| Compound | Symmetry | Case | Theory | Bulk modulus B [GPa] | measured |
|---|---|---|---|---|---|
| LaVO4 | #88 | started as I41/a | PBEsol | 136 | LaVO4 (P21/c): bulk modulus = 106 GPa (equation of state) |
| ZnAl2SeTe3 | #1 | - | PET-MAD-S 1.6+D3(BJ) (machine-learned potential) | 37 | - |
| ordered Mg0.75Zn0.25Se | #166 | - | MACE-MPA-0 (machine-learned potential) | 64 | - |
| YInCu2O4 | #187 | 2 + 2 superlattice | PET-OMAD-S+D3(BJ) (machine-learned potential) | 130 | - |